Calculated properties

NaAl(CO3)2 [No. 148] / G0W0 with the Bethe-Salpeter equation (from r2SCAN) (remark: estimated for the indirect exciton, with the direct one at 6.27 eV) / computed G0W0+BSE optical gap: 5.70 eV
L10 MnGa [P4/mmm], (201) surface / r2SCAN / specific surface energy: 1.4 J/m^2
HfZrSn2O6 [No. 11] / r2SCAN+rVV10 / D_calc: 6.83 g/cm^3 / energy above the lowest-energy combination of other phases: 234 meV atom⁻¹ / E_coh: 6.32 eV atom⁻¹
Li4AgO3 [No. 47], double counting: following, bands: r2scan, kelvin: 600 / r2SCAN+DMFT at 600 K / magnetic-ion share of the DOS at whichever edge of that gap has the smaller share: 35 %
SnO2 [P321] / r2SCAN+rVV10 / D_calc: 7.07 g/cm^3 / E_coh: 4.96 eV atom⁻¹; vs observed: SnO2 (P42/mnm): cohesive energy = 1381.1 kJ/mol (enthalpy of atomisation at 298.15 K); SnO2 (tetragonal, P42/mnm): density = 7 g/cm³
ScAl3N4 [Cm] / HSE06 / computed band gap: 5.0 eV
ZrV2O4 [Fd-3m] / r2SCAN+U / formation enthalpy: -2.8 eV atom⁻¹
ZnIn2GeN4 [No. 33] / r2SCAN / D_calc: 6.60 g/cm^3 / energy above the lowest-energy combination of other phases: 17 meV atom⁻¹ / E_coh: 3.86 eV atom⁻¹
TiVSn [No. 193] / r2SCAN / computed band gap: 0.0 eV
rhombohedral diantimony tritelluride / r2SCAN+rVV10 / modulus of rigidity: 20 GPa / elastic modulus (E): 50 GPa; vs observed: shear modulus = 18 GPa (polycrystal, 300 K, resonant ultrasound), Young's modulus = 45 GPa (polycrystal, 300 K, resonant ultrasound)
SrZrO3 (strontium zirconium trioxide) [No. 74] / HSE06 / computed band gap: 5.1 eV
Ti2VGa [P4/mmm], (111) surface / r2SCAN / specific surface energy: 1.9 J/m^2
Th2OsH3O2 [Immm] / r2SCAN+rVV10 / formation enthalpy: -1.8 eV atom⁻¹
MnCr2VTe6 [No. 162] / r2SCAN / maximum atomic magnetic moment μ_max: 4.04 μ_B / saturation magnetic polarisation Js: 0.56 T / unsigned degree of spin polarisation at EF: 85 % / magnetic energy difference ΔE = E_other − EFM (lowest-energy other order): 37 meV per magnetic atom
Cr2Ru2O11 [No. 167] / r2SCAN+U+rVV10 / modulus of rigidity: 33 GPa / elastic modulus (E): 76 GPa
Ruddlesden-Popper Ba2ZrO4 [I4/mmm] / derived from G₀W₀@HSE06 / ΔEg (G₀W₀ − HSE06): 0.99 eV
Li2FeF4 [No. 55] / r2SCANh (remark: the magnetic order is undecided) / magnetic moment: 0.0 μ_B/atom
LaTh4N5 [No. 87] / r2SCAN / K0: 174 GPa
Nb3CrFe3Co3Ge2 [No. 156] / r2SCAN / D_calc: 8.40 g/cm^3 / energy above the lowest-energy combination of other phases: 180 meV atom⁻¹ / E_coh: 5.06 eV atom⁻¹ / density of states at the Fermi level: 0.82 per eV per atom
CuFeSe2 [P-42m] / r2SCAN / formation enthalpy: -0.3 eV atom⁻¹
Lu2AlCr6N9 [R-3] / HSE06 / maximum atomic magnetic moment μ_max: 2.47 μ_B / saturation magnetic polarisation Js: 0.00 T / magnetic energy difference ΔE = E_other − EFM (lowest-energy other order): -153 meV per magnetic atom
NbGa3B2 [No. 156] / r2SCAN / magnetic moment: 0.0 μ_B/atom
CeCoInCl6 [No. 7] / r2SCAN+U / computed band gap: 1.9 eV
Fe3MoO6 [No. 206] / HSE06 / computed band gap: 1.1 eV